| compound | system | functional | cell volume per atom [Å3/atom] | experiment |
|---|---|---|---|---|
| orthorhombic FeS2 | +2% biaxial strain parallel to (001) | PBE | 14.0 | unstrained FeS2 (Pnnm): volume = 13.61 Å³/atom (diffraction) |